DFT results

rock-salt PbSe (Fm3̄m); PBE; volume: 30.1 Å3/atom; vs experiment: volume 28.67 Å³/atom (298 K, diffraction)
Hg₆ZnSeTe₆ (R3m), +2% uniaxial strain along [0001]; optB88-vdW; volume: 35.0 Å3/atom
PbSrTi₂O₆ (P4mm); PET-OMAD-S+D3(BJ) (machine-learned potential); volume: 11.7 Å3/atom
CdHgSe₂ (P3m1), -1.2% uniaxial strain along [1-100]; optB88-vdW; volume: 30.5 Å3/atom
YAl2Si2 (P-3m1); LDA; volume: 19.0 Å3/atom; vs experiment: volume 20.06 Å³/atom (diffraction)
PbGeSSe (Amm2); LDA; volume: 22.6 Å3/atom
Pb₂ZrTiO₆ (Fm3̄m); PBE+U; volume: 13.6 Å3/atom
GaVC2 (P3m1), -1% biaxial strain in the (0001) plane; PBEsol; volume: 11.8 Å3/atom
tetragonal PbVO₃, +1.6% biaxial strain in the (110) plane; PET-OMat-S (machine-learned potential); volume: 15.0 Å3/atom; vs experiment: unstrained PbVO3 (P4mm): volume 13.53 Å³/atom (300 K, diffraction)
In (R3̄m); LAK; volume: 30.1 Å3/atom; vs experiment: In (I4/mmm): volume 25.49 Å³/atom (diffraction)
PdRu3SiGe3 (Pm); PBEsol; volume: 14.5 Å3/atom
AgSO₃ (P2₁/m); PBE+D3(BJ); volume: 12.8 Å3/atom
CoMn (P-3m1); MEAM (force field); volume: 11.6 Å3/atom
WMo₃S₈ (Cm), +0.5% uniaxial strain along [001]; PBE+D3(BJ); volume: 17.3 Å3/atom
NbZrSiO₆ (P3m1); MACE-MPA-0 (machine-learned potential); volume: 10.1 Å3/atom
Al7PAs6 (R3); r2SCAN; volume: 22.5 Å3/atom
Co₃Ag (Pmmm), +3% biaxial strain in the (001) plane; PET-OMat-S (machine-learned potential); volume: 13.1 Å3/atom
SbBr₃ (C2/m), -0.8% uniaxial strain along [100]; r2SCAN+D4; volume: 34.1 Å3/atom; vs experiment: unstrained SbBr3 (P212121): volume 34.39 Å³/atom (diffraction)
SrCaO₂ (R3̄m), at 4 GPa; AM05; volume: 14.8 Å3/atom
Cd₂SeTe (P3m1); r2SCAN+D3(BJ); volume: 31.3 Å3/atom
Sn₄SSe₃ (Pmmm); PBEsol; volume: 25.7 Å3/atom
antiperovskite Cr₃GaN (Pm3̄m), +1.5% uniaxial strain along [111]; PBE; volume: 11.2 Å3/atom
galena (PbS), +1.5% uniaxial strain along [110]; PW91; volume: 27.1 Å3/atom; vs experiment: unstrained PbS (Fm-3m): volume 25.91 Å³/atom (150 K, diffraction)
ZnCdGaSc3O8 (R3m); MACE-MPA-0 (machine-learned potential); volume: 12.5 Å3/atom
SnPb₂Ge₃ (I4̄m2), +0.75% biaxial strain in the (001) plane; PBE; volume: 32.5 Å3/atom
PbZr₃O₄F₆ (Fm3̄m), at 12 GPa; PET-OMAD-S (machine-learned potential); volume: 10.8 Å3/atom
Mg₃P₂ (Pn3̄m); r2SCAN; volume: 21.5 Å3/atom; vs experiment: volume 20.75 Å³/atom (diffraction)
TaMoSe₄ (Pmmn), -1.5% biaxial strain in the (010) plane; PBE+D3(BJ); volume: 20.0 Å3/atom
Nb₂Cd₃Bi₄ (P4̄3m); PBEsol; volume: 30.6 Å3/atom
TaNbAl₆ (C2/m), +0.8% uniaxial strain along [001]; CHGNet 0.3.0 (machine-learned potential); volume: 16.0 Å3/atom
cubic perovskite CaMnO₃, at 2.5 GPa; PET-OMat-S (machine-learned potential); volume: 10.8 Å3/atom
HfCd₂ (P6₃/mmc), +2% biaxial strain in the (0001) plane; PBEsol; volume: 20.6 Å3/atom